Calculated properties

compound, symmetry, functional, V/N [A^3/atom], expt.
Ag2MgSnS4, "I-42m, no. 121", DFT-r2SCAN, 23.9, -
Ni3In2Se2, "R-3m, no. 166", DFT-PBEsol, 16.6, -
Ni2(AsO4)F, "Pnnm, no. 58", r²SCAN+U, 12.8, -
EuNiIn4, "Cmcm, no. 63", DFT-r2SCAN, 22.7, -
Sn23O44, P2/m, DFT-r2SCAN, 12.7, -
Ca2TaNbO4F2, Pm, DFT-r2SCAN, 12.8, -
rooseveltite (BiAsO4), -, r²SCAN+rVV10, 13.3, volume 13.35 Å³/atom (diffraction)
Tl3AlF6, "R-3, no. 148", DFT-r2SCAN, 17.2, -
Al5Rh(BO3)6, "P-3, no. 147", DFT-r2SCAN, 8.1, -
MgRhGe, P4/nmm, DFT-r2SCAN, 16.9, -
BaSrZn4P4, "P-3m1, no. 164", r²SCANh, 21.3, -
Hf3ZrTa8Sb3As, Pmm2, DFT-r2SCAN, 19.5, -
Tl2PtAs4Se8, "P-1, no. 2", r²SCAN+rVV10, 26.9, -
MnOsAl3, I4mm, DFT-r2SCAN, 13.9, -
KSr2V4Si2N11, "P4bm, no. 100", DFT-r2SCAN, 13.9, -
CaTaNbO6, "P3, no. 143", r²SCANh, 13.2, -
Se5S, "C2, no. 5", DFT-r2SCAN, 29.0, -
KTlSe, "Pbcm, no. 57", r²SCAN+rVV10, 30.6, -
Cs3SrBiZrTe3, "P2_1, no. 4", DFT-r2SCAN, 48.5, -
MgAl2O4, "Imma, no. 74", r²SCANh, 9.2, MgAl2O4 (Fd-3m): volume 9.45 Å³/atom (diffraction)
Na2LiMgB6C6, "P312, no. 149", DFT-r2SCAN, 9.6, -
Na6MgAl4CrO12, Pc, r²SCAN+U, 12.7, -
cubic CsLiMoO4, -, DFT-r2SCAN, 21.3, -
CsKSb, "R-3m, no. 166", r²SCAN+rVV10, 45.0, -